r²SCAN+rVV10 run on monoclinic LiBr3·H2O [Cm, monoclinic] finished: V/N = 21 Å³ per atom
r2SCAN meta-GGA run on tetragonal Sn2NiBaSb [I4mm, tetragonal] finished: V/N = 26 Å³ per atom
r²SCAN+D4 run on 2H-NbLiS2 finished: V/N = 16 Å³ per atom; vs measured: volume = 15.49 Å³/atom (diffraction)
r²SCAN+rVV10 run on LiBaInAs2 [P21/c] finished: V/N = 27 Å³ per atom
r2SCAN meta-GGA run on monoclinic Cr2CaSe4 [P2/m, monoclinic] finished: V/N = 23 Å³ per atom
r²SCAN+rVV10 run on Nb2OS5 [P-1] finished: V/N = 18 Å³ per atom
vdW-DF-cx run on K7O2Br3 [I4/mmm] finished: V/N = 30 Å³ per atom
r2SCAN meta-GGA run on monoclinic gallium sesquiselenide finished: V/N = 25 Å³ per atom; vs measured: volume = 24.56 Å³/atom (diffraction)
r2SCAN meta-GGA run on cuprite red copper oxide finished: V/N = 13 Å³ per atom; vs measured: volume = 12.96 Å³/atom (diffraction)
r²SCAN+rVV10 run on KNaMg2H3F3 [R-3m] finished: V/N = 12 Å³ per atom
r2SCAN meta-GGA run on cubic Zr2CuSe4 [Fd-3m, cubic] finished: V/N = 23 Å³ per atom
rev-vdW-DF2 run on scheelite-type NaTcO4 [I41/a] finished: V/N = 14 Å³ per atom
DFT (PBEsol) run on hexagonal Zr3N [P6_3/mmc, hexagonal] finished: V/N = 18 Å³ per atom
r2SCAN meta-GGA run on trigonal Ga6MgCaB2 [P3m1, trigonal] finished: V/N = 17 Å³ per atom
r2SCAN meta-GGA run on KTlO2 [R-3m] finished: V/N = 16 Å³ per atom
r2SCAN meta-GGA run on monoclinic NiTa2H [Cc, monoclinic] finished: V/N = 12 Å³ per atom
r²SCAN+rVV10 run on MgHgO2 [R-3m] finished: V/N = 13 Å³ per atom
r2SCAN meta-GGA run on monoclinic potassium aluminium tetrafluoride [Cm, monoclinic] finished: V/N = 14 Å³ per atom; vs measured: KAlF4 (P4/mbm): volume = 13.05 Å³/atom (diffraction)
r2SCAN meta-GGA run on CaGeH [P4/nmm] finished: V/N = 17 Å³ per atom
r2SCAN meta-GGA run on orthorhombic Cr2CeB6 [Immm, orthorhombic] finished: V/N = 9 Å³ per atom; vs measured: volume = 9.40 Å³/atom (diffraction)
rev-vdW-DF2 run on trigonal BiHf2H2 [P-3m1, trigonal] finished: V/N = 15 Å³ per atom
r²SCAN+rVV10 run on half-Heusler NaMgP [F-43m] finished: V/N = 21 Å³ per atom
r²SCAN+U run on orthorhombic manganese orthoborate [Pnnm, orthorhombic] finished: V/N = 11 Å³ per atom; vs measured: volume = 10.44 Å³/atom (diffraction)
r²SCAN+rVV10 run on orthorhombic GaZn2PS2 [Imm2, orthorhombic] finished: V/N = 20 Å³ per atom
r2SCAN meta-GGA run on tetragonal Zr2Sb [I4/mmm, tetragonal] finished: V/N = 23 Å³ per atom
r2SCAN meta-GGA run on trigonal LuBaNaF6 [P312, trigonal] finished: V/N = 18 Å³ per atom
r²SCAN+rVV10 run on ThBC [Cmcm] finished: V/N = 15 Å³ per atom
DFT (PBEsol) run on trigonal Al2AcSi2 [P-3m1, trigonal] finished: V/N = 22 Å³ per atom
r2SCAN meta-GGA run on CuScTe2 [P3m1] finished: V/N = 26 Å³ per atom
HSE06 hybrid DFT run on triclinic W2CuBiO8 [P-1, triclinic] finished: V/N = 13 Å³ per atom; vs measured: W2CuBiO8 (P1): volume = 13.12 Å³/atom (diffraction)
r²SCAN+rVV10 run on TiP-type ZrAs [P63/mmc] finished: V/N = 20 Å³ per atom; vs measured: volume = 20.16 Å³/atom (diffraction)
r²SCAN+rVV10 run on hexagonal PbZr2C [P6_3/mmc, hexagonal] finished: V/N = 18 Å³ per atom